- AuBr (gold monobromide), S at the Br position in a sheet, 1/18 substitution: HSE06 hybrid DFT E_vac − E_CBM 5.49 eV
- fluorite-type platinum dialuminide(111) (space group Fm-3m, No. 225), d_slab = 3.4 Å: PW91 (remark: doubtful) density of states within about 0.2 eV of the Fermi energy 0.551 states/eV per atom
- SnSb (tin antimonide) (space group I-4m2, No. 119): DFT (PBE) E_form 0.04 eV per atom
- T2-MgAl2C2 (space group P-3m1, No. 164), Ag at the Mg position, 1/9 substitution: HSE06 hybrid DFT theoretical HOMO-LUMO gap 0.000 eV
- InAl2P3(11-20) (space group P3m1, No. 156), d_slab = 8.0 Å: r2SCAN meta-GGA theoretical Eg 1.76 eV
- Remeika phase La3Co4Sn13, neutral Sn-on-Co antisite defect, simulation box of 40 atoms: LAK density of states within about 0.4 eV of the Fermi energy 0.375 states/eV per atom
- Pb5SSe4(110) (space group I4/mmm, No. 139), d_slab = 6.1 Å: DFT (PBEsol) (remark: doubtful) surface formation energy 0.17 J m-2
- TiWO5(100) (space group Pmn2_1, No. 31), d_slab = 7.6 Å: DFT (PBEsol) mean nearest-neighbour distance 1.778 angstrom, distance between the top and bottom atomic planes of the slab 6.494 angstrom, closest atom–atom distance 1.709 angstrom
- alpha-calcium fluoride, neutral vacancy on the Ca sublattice, F-rich limit, 48-atom supercell: SevenNet-l3i5 (machine-learned potential) defect formation energy 1.40 eV
- GaSe (gallium(II) selenide), neutral Ga-on-Se antisite defect in a sheet, simulation box of 32 atoms: DFT-LDA (remark: doubtful) E_vac − E_CBM 4.60 eV
- GeSiN2O (space group P2_1, No. 4), S at the N position (next to 2 Ge and 1 Si), S doping level: 8.33%: DFT (PBEsol) a 5.371 angstrom, b lattice parameter 5.013 angstrom, c lattice constant 5.603 angstrom, average of the 3 shortest interatomic distances from the doping site 2.295 angstrom, lattice volume change on a per-atom basis 2.828 %
- CaCdGeP2 (space group P6_3mc, No. 186): HSEsol theoretical largest spacing between adjacent energy levels near the Fermi level 0.420 eV, theoretical HOMO-LUMO gap 0.420 eV
- MgFeB4 (space group P6/mmm, No. 191): SevenNet-l3i5 (machine-learned potential) frequency of the lowest Γ-point optical mode (negative values denote imaginary frequencies) 113.8 cm⁻¹
- Mg3Cd2O5 (space group Immm), (010) surface, 8.9 Å film: DFT (PBE) (remark: doubtful: it includes the strain energy of another functional's geometry) surface formation energy 0.54 J m-2
- In4GaAlAs6 (space group Cm, No. 8): PET-OMAD-S (machine-learned potential) Debye temperature from elastic constants 255.8 K
- TaCu(11-20) (space group R-3m, No. 166), d_slab = 5.6 Å: DFT (PBE) surface formation energy 1.87 J m-2
- FeCoPt2 (space group Pmmm, No. 47): PET-OMat-S (machine-learned potential) bulk elastic modulus 66 GPa
- Mg2Zn3CdO6 (space group Cm, No. 8): DFT (PBEsol) mh* (harmonic average over directions) 0.669 m₀, formation energy referenced to the Cm phases of MgZn2O3 and MgCd2O3 15.42 meV atom⁻¹
- Co2Ni2GeSi3 (space group Pm): DFT (PBEsol) E_form -0.55 eV per atom
- CoFe (space group Cmmm), (100) surface, 6.9 Å film: DFT (PBE) magnetic moment 2.26 Bohr magnetons per atom
- Ag3In (space group Cmmm, No. 65), neutral Ag self-interstitial, +0.5% biaxial (110) strain, 32-atom supercell, In-rich conditions: PET-OMat-S (machine-learned potential) defect formation energy 1.89 eV
- FeCoNi (space group I4mm, No. 107): DFT-LDA magnetic moment 1.60 Bohr magnetons per atom; vs expt.: Fe0.3333Co0.3333Ni0.3333 (alloy, Fm-3m): saturation moment per atom 1.7 μB (5 K, SQUID magnetometry)
- Mg3Ni18Pt2B6 (space group Cm), far pair: DFT (PBEsol) shortest Pt–Pt distance 4.079 angstrom
- Ga2Al2GeO8 (space group Cm, No. 8): RPBE theoretical largest spacing between adjacent energy levels near the Fermi level 2.829 eV, theoretical HOMO-LUMO gap 2.829 eV